- Zn2SeTe (No. 160): Stillinger-Weber (force field) shear modulus (Hill average) 32.72 GPa, Young's modulus (Hill average) 86.13 GPa, elastic constant C11 133.8 GPa, elastic constant C12 61.87 GPa, elastic constant C13 49.15 GPa, elastic constant C33 118.8 GPa
- TiZnH6 (No. 74): PET-OMat-S (machine-learned potential) (remark: doubtful: it relaxed to a cell whose proportions differ from the given one's by over 8%) shear modulus (Hill average) 13.01 GPa, Young's modulus (Hill average) 34.62 GPa, Poisson's ratio (Hill average) 0.330, longitudinal speed of sound in a polycrystal 4.365 km/s, transverse speed of sound in a polycrystal 2.197 km/s, elastic Debye temperature 350.2 K
- YSc2N3 (No. 139): SevenNet-l3i5 (machine-learned potential) shear modulus (Hill average) 122.2 GPa, Young's modulus (Hill average) 296.6 GPa, elastic constant C11 337.1 GPa, elastic constant C12 84.18 GPa, elastic constant C13 94.10 GPa, elastic constant C33 332.8 GPa
- CoFe3B4 (No. 6): PET-OMat-S (machine-learned potential) shear modulus (Hill average) 144.2 GPa, Young's modulus (Hill average) 365.8 GPa, Poisson's ratio (Hill average) 0.269, longitudinal speed of sound in a polycrystal 8.022 km/s, transverse speed of sound in a polycrystal 4.513 km/s, elastic Debye temperature 750.3 K
- AlGa4InP6 (No. 146): MACE-MPA-0 (machine-learned potential) shear modulus (Hill average) 40.36 GPa, Young's modulus (Hill average) 103.8 GPa, elastic constant C11 133.4 GPa, elastic constant C12 57.92 GPa, elastic constant C13 44.42 GPa, elastic constant C33 166.6 GPa
- Cs4GaNbBr12 (R-3m): SevenNet-l3i5 (machine-learned potential) shear modulus (Hill average) 3.10 GPa, Young's modulus (Hill average) 8.08 GPa, elastic constant C11 12.81 GPa, elastic constant C12 5.09 GPa, elastic constant C13 4.10 GPa, elastic constant C33 10.50 GPa
- Al3As3N8 (Pm): SevenNet-l3i5 (machine-learned potential) shear modulus (Hill average) 72.04 GPa, Young's modulus (Hill average) 187.2 GPa, Poisson's ratio (Hill average) 0.299, longitudinal speed of sound in a polycrystal 7.827 km/s, transverse speed of sound in a polycrystal 4.187 km/s, elastic Debye temperature 607.2 K
- InAlAsBi (No. 25): PBEsol (remark: doubtful) shear modulus (Hill average) 23.02 GPa, Young's modulus (Hill average) 59.70 GPa, Poisson's ratio (Hill average) 0.297, longitudinal speed of sound in a polycrystal 3.667 km/s, transverse speed of sound in a polycrystal 1.970 km/s, elastic Debye temperature 211.2 K
- SiGe (No. 44): PBE shear modulus (Hill average) 54.98 GPa, Young's modulus (Hill average) 132.4 GPa
- In3La (No. 221): MACE-MPA-0 (machine-learned potential) shear modulus (Hill average) 30.71 GPa, Young's modulus (Hill average) 75.97 GPa, elastic constant C11 80.01 GPa, elastic constant C12 32.20 GPa, elastic constant C44 36.31 GPa, Poisson's ratio (Hill average) 0.237
- Hg3Mg3Se2Te4 (No. 156), in the Cd3Hg3Se2Te4 lattice: PBEsol shear modulus (Hill average) 13.03 GPa, Young's modulus (Hill average) 34.99 GPa, elastic constant C11 59.79 GPa, elastic constant C12 30.07 GPa, elastic constant C13 23.20 GPa, elastic constant C33 60.93 GPa
- Bi2LuO4Cl (No. 123): PBEsol shear modulus (Hill average) 41.90 GPa, Young's modulus (Hill average) 106.9 GPa, elastic constant C11 180.8 GPa, elastic constant C12 101.5 GPa, elastic constant C13 32.93 GPa
- VTaHfN3 (No. 156): PET-OMat-S (machine-learned potential) shear modulus (Hill average) 108.4 GPa, Young's modulus (Hill average) 285.3 GPa, elastic constant C11 384.1 GPa, elastic constant C12 163.9 GPa, elastic constant C13 218.8 GPa, elastic constant C33 356.0 GPa
- Be5Hf (P6/mmm): PET-OMAD-S (machine-learned potential) shear modulus (Hill average) 103.7 GPa, Young's modulus (Hill average) 240.5 GPa, elastic constant C11 226.2 GPa, elastic constant C12 85.13 GPa, elastic constant C13 45.34 GPa, elastic constant C33 256.7 GPa
- cubic ZrSrO3: PBEsol shear modulus (Hill average) 94.51 GPa, Young's modulus (Hill average) 238.0 GPa, elastic constant C11 343.2 GPa, elastic constant C12 75.27 GPa, elastic constant C44 74.60 GPa [expt.: ZrSrO3 (perovskite, Pnma): Young's modulus = 170 GPa]
- InZnSc6C2 (No. 123): MACE-MPA-0 (machine-learned potential) shear modulus (Hill average) 71.98 GPa, Young's modulus (Hill average) 172.3 GPa, elastic constant C11 185.9 GPa, elastic constant C12 49.55 GPa, elastic constant C13 48.66 GPa, elastic constant C33 187.8 GPa
- SrEuCuO4 (I4mm): MACE-MPA-0 (machine-learned potential) shear modulus (Hill average) 61.05 GPa, Young's modulus (Hill average) 157.4 GPa, elastic constant C11 199.8 GPa, elastic constant C12 68.24 GPa, elastic constant C13 91.13 GPa, elastic constant C33 229.6 GPa
- WC (No. 186), in the WN lattice: PET-MAD-S 1.6 (machine-learned potential) shear modulus (Hill average) 62.02 GPa, Young's modulus (Hill average) 175.1 GPa, elastic constant C11 514.6 GPa, elastic constant C12 203.3 GPa, elastic constant C13 208.1 GPa, elastic constant C33 734.6 GPa [expt.: unstrained WC (P-6m2): Young's modulus = 669 GPa (297 K); unstrained WC (δ-WC, hexagonal, P-6m2): shear modulus = 274 GPa]
- NiPtRh2 (No. 156): PET-OMat-S (machine-learned potential) shear modulus (Hill average) 82.66 GPa, Young's modulus (Hill average) 221.1 GPa, elastic constant C11 374.9 GPa, elastic constant C12 160.7 GPa, elastic constant C13 153.8 GPa, elastic constant C33 354.9 GPa
- TlMg2Sr (No. 123): PET-MAD-S 1.6 (machine-learned potential) (remark: doubtful: it relaxed to a cell whose proportions differ from the given one's by over 8%) shear modulus (Hill average) 13.87 GPa, Young's modulus (Hill average) 35.89 GPa, elastic constant C11 43.57 GPa, elastic constant C12 15.10 GPa, elastic constant C13 25.20 GPa, elastic constant C33 46.50 GPa
- wurtzite AlSb (P63mc): r2SCAN+D3(BJ)-ATM+SOC shear modulus (Hill average) 31.96 GPa, Young's modulus (Hill average) 80.85 GPa, elastic constant C11 104.5 GPa, elastic constant C12 38.74 GPa, elastic constant C13 26.85 GPa [expt.: AlSb (F-43m): shear modulus = 31.9 GPa, Young's modulus = 83 GPa (polycrystal, 298 K)]
- KScZr2O6 (Pmm2): MACE-MPA-0 (machine-learned potential) shear modulus (Hill average) 25.54 GPa, Young's modulus (Hill average) 70.53 GPa, Poisson's ratio (Hill average) 0.381, longitudinal speed of sound in a polycrystal 5.715 km/s, transverse speed of sound in a polycrystal 2.507 km/s, elastic Debye temperature 343.1 K
- zinc-blende GaP (F-43m): GFN1-xTB (tight binding) shear modulus (Hill average) 39.73 GPa, Young's modulus (Hill average) 99.88 GPa, elastic constant C11 105.5 GPa, elastic constant C12 50.00 GPa, elastic constant C44 50.54 GPa, Poisson's ratio (Hill average) 0.257 [expt.: shear modulus = 56.5 GPa, Young's modulus = 140 GPa, C11 = 141.2 GPa (zincblende, single crystal, 300 K, n-type, 1-8e16 cm-3), C12 = 62 GPa, C44 = 70.47 GPa (single crystal, 300 K), Poisson's ratio = 0.31 (single crystal)]
- CsYF4 (R-3m): PET-MAD-S 1.6+D3(BJ) (machine-learned potential) shear modulus (Hill average) 25.38 GPa, Young's modulus (Hill average) 66.34 GPa, elastic constant C11 90.65 GPa, elastic constant C12 49.68 GPa, elastic constant C13 33.24 GPa, elastic constant C33 102.7 GPa
- HfZrO4 (No. 166), in the ZrTiO4 lattice: MACE-MPA-0 (machine-learned potential) shear modulus (Hill average) 112.9 GPa, Young's modulus (Hill average) 303.6 GPa, elastic constant C11 470.1 GPa, elastic constant C12 222.2 GPa, elastic constant C13 284.0 GPa, elastic constant C33 413.2 GPa
- Al3In2As4Sb (No. 160): PET-OMat-S+D3(BJ) (machine-learned potential) shear modulus (Hill average) 29.81 GPa, Young's modulus (Hill average) 76.65 GPa, Poisson's ratio (Hill average) 0.285, Vickers hardness (empirical estimate) 4.502 GPa, longitudinal speed of sound in a polycrystal 4.632 km/s, transverse speed of sound in a polycrystal 2.538 km/s
- Ti (No. 225): PET-OMat-S (machine-learned potential) shear modulus (Hill average) 34.29 GPa, Young's modulus (Hill average) 90.74 GPa, energy relative to the hcp structure 46.23 meV/atom [expt.: Ti (P63/mmc): Young's modulus = 110 GPa (annealed); Ti (α (hcp), P63/mmc): shear modulus = 42 GPa (polycrystal, 298 K)]
- 2H-CuAlO2 (P63/mmc): MACE-MPA-0 (machine-learned potential) shear modulus (Hill average) 73.93 GPa, Young's modulus (Hill average) 193.4 GPa, elastic constant C11 277.9 GPa, elastic constant C12 86.50 GPa, elastic constant C13 85.54 GPa, elastic constant C33 484.6 GPa
- Ru2BiKO6 (No. 123): MACE-MPA-0 (machine-learned potential) shear modulus (Hill average) 56.96 GPa, Young's modulus (Hill average) 152.8 GPa, elastic constant C11 210.1 GPa, elastic constant C12 102.8 GPa, elastic constant C13 141.1 GPa, elastic constant C33 301.5 GPa
- HgCdS2 (No. 31), in the CdHgSe2 lattice: PBE shear modulus (Hill average) 15.63 GPa, Young's modulus (Hill average) 38.80 GPa, Poisson's ratio (Hill average) 0.241, longitudinal speed of sound in a polycrystal 2.975 km/s, transverse speed of sound in a polycrystal 1.738 km/s, elastic Debye temperature 184.2 K
- AlGaAsSb (No. 156): PBE shear modulus (Hill average) 33.09 GPa, Young's modulus (Hill average) 82.49 GPa, elastic constant C11 103.6 GPa, elastic constant C12 35.20 GPa, elastic constant C13 23.15 GPa
- NbTaN2 (No. 44): MACE-MPA-0 (machine-learned potential) shear modulus (Hill average) 172.7 GPa, Young's modulus (Hill average) 453.8 GPa, Poisson's ratio (Hill average) 0.314, longitudinal speed of sound in a polycrystal 7.451 km/s, transverse speed of sound in a polycrystal 3.878 km/s, elastic Debye temperature 582.5 K